Computed values

Within DFT-r2SCAN, Cl_Se in NaLaOSe in R3m, rhombohedral (site fraction 1/13) is found to have a calculated maximum gap around the Fermi energy of 2.457 eV and a calculated electronic gap between occupied and empty levels of 0.000 eV.

Within DFT-PBE, Ga substituting for Cd (site 2 of 2) in CdZn2S3 in P3m1 (1 in 6) is found to have a calculated maximum gap around the Fermi energy of 1.237 eV and a calculated electronic gap between occupied and empty levels of 0.000 eV.

ordered Mg0.5Zn0.5O in P3m1, trigonal was studied in RPBE+D4, where its calculated maximum gap around the Fermi energy equals 1.730 eV and its calculated electronic gap between occupied and empty levels equals 1.730 eV. Experimentally, Mg0.5Zn0.5O (alloy) has a band gap of 4.5 eV (film).

ordered Hf0.25Zr0.25Ti0.5O2 in I-4m2, tetragonal was studied in DFT-r2SCAN, where its calculated maximum gap around the Fermi energy equals 4.018 eV and its calculated electronic gap between occupied and empty levels equals 4.018 eV.

Ba3ZrTi2O9 in Cmm2, orthorhombic was studied in DFT-PBE, where its calculated maximum gap around the Fermi energy equals 2.136 eV and its calculated electronic gap between occupied and empty levels equals 2.136 eV.

Within DFT-r2SCAN, ordered MgGe0.5Si0.5N2 in P2_1, monoclinic is found to have a calculated maximum gap around the Fermi energy of 4.061 eV and a calculated electronic gap between occupied and empty levels of 4.061 eV.

Within PBE0, Mg8S7Se in P3m1 is found to have a calculated maximum gap around the Fermi energy of 4.514 eV and a calculated electronic gap between occupied and empty levels of 4.514 eV.

Within DFT-HSE06, a sheet of Bi2ScSbSe2Te4 is found to have a calculated maximum gap around the Fermi energy of 1.316 eV and a calculated electronic gap between occupied and empty levels of 1.316 eV.

Mn_Cd in wurtzite CdTe (12.5% Mn-doped, under +1.6% (0001) epitaxial strain) was studied in HSE03, where its calculated maximum gap around the Fermi energy equals 1.352 eV, its calculated electronic gap between occupied and empty levels equals 1.352 eV, its total magnetic moment per cell equals 5 μ_B and its max. atomic spin moment m_s equals 4.454 μ_B. When CdTe (P63mc) is measured, the band gap is 1.47 eV (film, UV-Vis absorption).

Sc_Hf (site 1 of 2) in ordered Hf0.75Zr0.25O2 in Pmm2, orthorhombic (site fraction 1/6) was studied in revPBE, where its calculated maximum gap around the Fermi energy equals 4.438 eV and its calculated electronic gap between occupied and empty levels equals 0.000 eV.

Within PBE0, neutral Cl_P in Cd2PCl in R3m, rhombohedral (supercell of 28 atoms) is found to have a calculated maximum gap around the Fermi energy of 2.130 eV and a calculated electronic gap between occupied and empty levels of 2.130 eV.

Within DFT-PBEsol, SnC in P63mc is found to have a calculated maximum gap around the Fermi energy of 0.855 eV and a calculated electronic gap between occupied and empty levels of 0.855 eV.